DFT results

cubic Fe2Pd3CuC (Fd-3m, no. 227)
functional: GGA-PBE
length of lattice vector a: 11.27 Å

GeBiSbS4 (I-4m2)
functional: LDA
length of lattice vector a: 5.437 Å
lattice parameter c: 10.66 Å
volumetric mass density: 5.605 g/cm³
mean nearest-neighbor separation: 2.679 Å

orthorhombic ZrMoSiGe (Pmmm, no. 47), at 3 GPa
functional: r²SCAN
length of lattice vector a: 3.517 Å
cell parameter along the b axis: 3.986 Å
lattice parameter c: 4.638 Å
volumetric mass density: 7.353 g/cm³
mean nearest-neighbor separation: 2.658 Å
minimum distance from Mo to its nearest neighbors: 2.658 Å

TiSi3O8 (P-4m2), -1% uniaxial strain along [001]
functional: r²SCAN
length of lattice vector a: 5.400 Å
lattice parameter c: 7.636 Å
volumetric mass density: 1.940 g/cm³
mean nearest-neighbor separation: 1.624 Å
minimum distance from Ti to its nearest neighbors: 1.786 Å
d_max from Ti to its first coordination shell: 1.786 Å

cubic Li6MgCl8 (Fm-3m, no. 225)
functional: LDA
length of lattice vector a: 9.966 Å
volumetric mass density: 2.345 g/cm³
mean nearest-neighbor separation: 2.472 Å

orthorhombic BaSiN2 (Cmce, no. 64)
functional: GGA-PBE
length of lattice vector a: 5.657 Å
cell parameter along the b axis: 11.59 Å
lattice parameter c: 7.652 Å
volumetric mass density: 5.120 g/cm³
mean nearest-neighbor separation: 2.019 Å
minimum distance from N to its nearest neighbors: 1.732 Å
measured: a = 5.605, b = 11.361, c = 7.585 Å (150 K, diffraction, on the paper's own axes)

cubic Ca6ZrO8 (Fm-3m, no. 225)
functional: GGA-PBEsol
length of lattice vector a: 9.502 Å
volumetric mass density: 3.559 g/cm³
mean nearest-neighbor separation: 2.251 Å

indium(I) iodide, 2D form
functional: GGA-PBE
length of lattice vector a: 4.941 Å
mean nearest-neighbor separation: 3.240 Å
separation of the outermost nuclei along the surface normal: 3.443 Å
minimum distance from In to its nearest neighbors: 3.240 Å
d_max from In to its first coordination shell: 3.499 Å

hexagonal cupric oxide (P6_3/mmc, no. 194), at 2.5 GPa
functional: GGA-PBEsol
remark: doubtful
length of lattice vector a: 3.166 Å
lattice parameter c: 16.18 Å
mean nearest-neighbor separation: 1.829 Å

tetragonal La3GdO4Br4 (P4mm, no. 99)
functional: PBE+U
length of lattice vector a: 4.041 Å
lattice parameter c: 17.79 Å

monoclinic ordered Al0.5Ga0.5P0.5As0.25Sb0.25 (Cm, no. 8), -1% biaxial strain in the (100) plane
functional: GGA-PBEsol
length of lattice vector a: 13.39 Å
cell parameter along the b axis: 3.976 Å
lattice parameter c: 6.878 Å
volumetric mass density: 4.163 g/cm³
mean nearest-neighbor separation: 2.400 Å
minimum distance from As to its nearest neighbors: 2.404 Å

orthorhombic ordered W0.75Mo0.25O3 (Amm2, no. 38), +2.4% uniaxial strain along [010]
functional: r²SCAN
length of lattice vector a: 5.249 Å
cell parameter along the b axis: 10.88 Å
lattice parameter c: 7.916 Å
volumetric mass density: 6.170 g/cm³
mean nearest-neighbor separation: 1.826 Å
minimum distance from O to its nearest neighbors: 1.724 Å